First-principles data

Formula; Space group; Case; Method; Remark; Result; measured
TaV3Co4Si4; Pm; -; DFT (PBEsol); -; theoretical E_g 0.00 eV; -
YHfCoGe2; I-4m2; -; DFT-LDA; doubtful: it includes the strain energy of another functional's geometry; ΔH_f -0.63 eV per atom; -
Fe7GaAl4; P-3m1; -; DFT (r2SCAN); -; volume per atom 12.6 A^3/atom; -
In3Al3Se2Te4; Cm; -; TASK; -; theoretical E_g 1.98 eV; -
TiVSi; P4/nmm; -; RPA@r2SCAN; -; ΔH_f -0.63 eV per atom; -
CoPt4Ni3; I4/mmm; -; DFT (PBEsol); doubtful; "magnetocrystalline anisotropy energy (positive for an easy axis) 0.620 meV per atom; magnetocrystalline anisotropy constant K (K > 0 for an easy axis) 7.720 MJ/m³"; -
K2PbBr6; I4/m; -; PET-OMat-S+D3(BJ) (machine-learned potential); -; "polycrystalline shear modulus in the Voigt-Reuss-Hill approximation 5.54 GPa; E_VRH 14.79 GPa; c11 20.01 GPa; c12 9.51 GPa; c13 13.08 GPa; c33 25.00 GPa"; -
C30H12O4; P-1; at 2 GPa; r2SCAN+D3(BJ); -; directionally averaged hole effective mass (harmonic mean) 1.407 m0; -
CoPd5Si3; I-4m2; -; HSE12s; -; density of electronic states g(E) within roughly 0.2 eV on either side of the Fermi level 0.201 states/eV per atom; -
γ-CsPbI3; Pnma; -; SevenNet-0 (machine-learned potential); -; volume per atom 49.4 A^3/atom; volume 47.46 Å³/atom (295 K, diffraction)
Cu2ZnGeTe4; Ama2; -; hybrid DFT (HSE06); doubtful: it includes the strain energy of another functional's geometry; ΔH_f -0.22 eV per atom; -
perfluoropentacene (C22F14); P21/c; -1% (010) biaxial strain; rVV10; -; "directionally averaged hole effective mass (harmonic mean) 2.267 m0; energy relative to the unstrained structure 0.224 meV per atom; mean in-plane stress σ_∥ (positive = tensile) -0.313 GPa"; -
YCrPd6; P4/mmm; -; DFT (r2SCAN); not the ground state; ΔH_f -0.49 eV per atom; -
Sc6Zn5In; Cmmm; -; PET-MAD-S 1.6 (machine-learned potential); -; compression modulus 73 GPa; -
AgAuS2; C2/m; -; r2SCAN+D3(BJ); -; density of electronic states g(E) within roughly 0.2 eV on either side of the Fermi level 0.095 states/eV per atom; -
NbNi4; I4/m; -; HISS+SOC; -; density of electronic states g(E) within roughly 0.2 eV on either side of the Fermi level 0.516 states/eV per atom; -
cesium hexachlorotantalate(V) (CsTaCl6); R-3; -; hybrid DFT (HSE06); -; theoretical minimum vertical band gap 3.687 eV; -
Ga2TaSbO8; Cmmm; at 6 gigapascals; DFT (r2SCAN); -; Debye temperature (elastic) 600.5 K; -
YBO2Se; Cmc21; uniaxially strained by +2.4% along [010]; DFT (PBEsol); -; volume per atom 19.4 A^3/atom; -
C2H12Ga2N2; P21/c; at 2 gigapascals; HSE06+D3; -; volume per atom 8.4 A^3/atom; -
PtTa2Te6; C2/m; at 0.5 gigapascals; r2SCAN+D3(BJ); -; volume per atom 26.7 A^3/atom; -
HfFeAl5; P4/mmm; at 10 gigapascals; hybrid DFT (HSE06); -; theoretical E_g 0.00 eV; -
MgAg2TiSe4; I-4; -; DFT (PBEsol); -; compression modulus 55 GPa; -
BaCuSO6; P312; -; DFT (PBEsol); -; volume per atom 12.7 A^3/atom; -